Calculated properties

- Cd3MgO6Zn2 (space group P3m1), substitutional In on the Zn site (In_Zn) (site 1 of 2), sublattice concentration 1/6: PBEsol+D3(BJ) calculated energy of the lowest unoccupied state relative to the highest occupied state 0.000 eV
- NiPdSi2 (space group Pmmn): DFT (PBEsol) bulk modulus B 176 GPa
- BaPbO3 (space group Imma): DFT (PBEsol) modulus of rigidity (Hill average) 40.08 GPa, VRH-averaged elastic modulus E 107.6 GPa, νH 0.342, longitudinal wave velocity of the polycrystalline aggregate 4.481 km/s, polycrystalline shear wave velocity 2.196 km/s, elastic Debye temperature θD 293.3 K; vs expt.: BaPbO3 (phase not stated): Debye temperature = 166 K (oxygen-deficient, n-type)
- B20 GeRu(001) (space group P213), film 9.8 angstroms in thickness: rev-vdW-DF2 γ_surf 1.88 J m⁻²
- Ag3Cd(0001) (space group P63/mmc), film 4.8 angstroms in thickness: DFT (PBE) average DOS within approximately ±0.2 eV of the Fermi level 0.362 states/eV per atom
- ordered KCl0.5Br0.5(11-20) (space group R-3m), film 8.8 angstroms in thickness: DFT (PBE) γ_surf 0.24 J m⁻²
- CdSb (space group Pbca), (010) surface, 8.3 Å film: MACE-MPA-0+D3(BJ) (machine-learned potential) γ_surf 0.58 J m⁻²
- AlGaO6Sc2 (space group R3), substitutional Ge on the Ga site (Ge_Ga), sublattice concentration 1/4: revPBE calculated largest energy gap near the Fermi level 2.908 eV, calculated energy of the lowest unoccupied state relative to the highest occupied state 0.105 eV
- 3R-CuInO2, substitutional Pb on the In site (Pb_In), sublattice concentration 1/7: DFT (PBEsol) (remark: doubtful: it includes the strain energy of another functional's geometry) ΔE_sub 1.94 eV
- orthorhombic O3SnSr(001) (space group Pnma), film 8.7 angstroms in thickness: rigid-ion Morse (force field) γ_surf 1.70 J m⁻²
- Se4SnTi (space group P21/m), freestanding sheet, 1 ML: PBE+D3(BJ) nearest-neighbor distance averaged over all atoms 2.587 Å, thickness excluding van der Waals radii 3.259 Å, a-axis lattice constant 3.679 Å, lattice parameter b 12.82 Å
- ordered MoS1.5Se0.5 (space group P3m1), neutral vacant Se site (Va_Se), 24-atom supercell, elemental reference states: PET-MAD-S 1.6+D3(BJ) (machine-learned potential) formation enthalpy 2.51 eV
- In5GaSb5As (space group Cm): SevenNet-l3i5+D3(BJ) (machine-learned potential) mean atomic volume 32.8 A^3/atom
- VSe2 (space group P-3m1), neutral Cu interstitial, 24-atom cell: DFT-LDA average DOS within approximately ±0.4 eV of the Fermi level 0.703 states/eV per atom, total magnetization of the cell 0.004 μB, highest spin magnetic moment among all atomic sites 0.018 μB
- Mg2N4SiSn(100) (space group I-4), film 9.4 angstroms in thickness: r2SCAN+D3(BJ) (remark: doubtful: it includes the strain energy of another functional's geometry) γ_surf 3.33 J m⁻²
- AsGa2InP2 (space group P3m1): DFT (PBEsol) bulk modulus B 72 GPa
- ordered Ga0.5Al0.5As(010) (space group Cm), film 10.0 angstroms in thickness: DFT-LDA ionization energy 5.34 eV
- rock-salt PbSe(001) (space group Fm-3m), film 9.3 angstroms in thickness: SCAN ionization energy 4.73 eV
- monoclinic AlGaO3: HSE06@PBE calculated smallest valence-to-conduction band gap at the same k-point 4.843 eV; vs expt.: AlGaO3 (alloy, R-3c): band gap = 6.45 eV (film, XPS energy-loss onset)
- ordered WS0.25Se1.75 (space group P3m1), neutral S interstitial (S_i), 36-atom supercell, elemental reference states: PET-OMat-S+D3(BJ) (machine-learned potential) formation enthalpy 1.59 eV
- Ga8N3P5 (space group I-4m2): PET-MAD-S 1.6+D3(BJ) (machine-learned potential) bulk modulus B 111 GPa
- AlGeLa(110) (space group I41md), film 7.6 angstroms in thickness: DFT-LDA nearest-neighbor distance averaged over all atoms 2.662 Å, slab thickness d between the centres of the outermost atoms 5.949 Å, minimum atomic pair distance r_min 2.435 Å
- AsGeSe, neutral Ge-on-As antisite defect (Ge_As) in a sheet, supercell size: 24 atoms: HSE06@PBE ionization energy 5.70 eV
- c-BN: RPBE (remark: doubtful: it includes the strain energy of another functional's geometry) heat of formation -1.28 eV/atom; vs expt.: formation enthalpy = -266.9 kJ/mol (powder, 298.15 K, fluorine bomb calorimetry)